1. cubic Nb6MnMg [Pm-3, cubic], uniaxially strained by -0.8% along [111]: OFR2 computed electronic band gap 0.0 eV
2. B8 AlAs, ε_biax = +2% in the (0001) plane: PBEsol mean density of states in a window of roughly ±0.2 eV centred on EF 0.176 states/eV per atom, ⟨vF⟩ 7.323 10⁵ m/s, strain energy Es 5.705 meV atom⁻¹, average in-plane stress (tensile positive) 2.896 GPa
3. tetragonal Ti5MoRh4 [P4/mmm, tetragonal]: LDA formation enthalpy -0.7 eV per atom
4. rutile TaO2: PBEsol computed electronic band gap 0.0 eV; vs measured: TaO2 (P42/mnm): band gap 0.3 eV (film, spectroscopic ellipsometry)
5. rhombohedral GeSb2Se2Te2 [R-3m, rhombohedral]: r2SCAN mean density of states in a window of roughly ±0.2 eV centred on EF 0.454 states/eV per atom
6. orthorhombic Ca2PtO4 [Cmmm, orthorhombic], at 3 gigapascals: HSE06 a 6.729 Å, b-axis lattice constant 9.149 Å, unit-cell parameter c 3.199 Å, mass density 5.721 g cm⁻³, average nearest-neighbor distance 2.124 Å, shortest Pt–X distance (X in the first shell) 2.043 Å
7. tetragonal Ba2CaOsO6 [I4/m, tetragonal]: PBEsol (remark: not the ground state; doubtful: the cell's symmetry or starting geometry may have kept it from a lower structure) average nearest-neighbor distance 2.149 Å
8. LaNiO3 [R-3c], +1.2% uniaxial strain along [1-100]: PBEsol (remark: doubtful: the average over energy may be far from the value at the Fermi level itself, and can even change the other way) mean density of states in a window of roughly ±0.2 eV centred on EF 0.352 states/eV per atom
9. tetragonal Nb2MoAu2 [I4/mmm, tetragonal]: HSE06 (remark: without LO-TO splitting) maximum zone-center phonon frequency (no LO-TO splitting) 260 cm-1
10. tetragonal V2Pd3 [I4/mmm, tetragonal], uniaxially strained by -3% along [110]: MEAM (force field) strain energy Es 4.240 meV atom⁻¹, tension-positive uniaxial stress -3.022 GPa
11. orthorhombic C5H7Br2N5 [Pnma, orthorhombic], in the unit cell of C5H7Cl2N5: LDA electron effective mass m* 2.18 m0
12. AuCu2Al [P4/mmm]: LDA formation enthalpy -0.2 eV per atom